Compound, Space group, Theory, Theoretical VBM–CBM gap [eV], measured
BiPO4, P21/m, HSE06, 5.29, "optical gap = 4.2 eV (from a Tauc plot for an indirect gap, at an unstated temperature, by diffuse reflectance, on a powder)"
ordered Ga0.5Al0.5PO4, "C2, monoclinic", r2SCAN, 5.74, -
AgNaO2, "Cmcm, orthorhombic", HSE06, 2.14, -
HNaS, "P2_1/m, monoclinic", HSE06, 4.39, -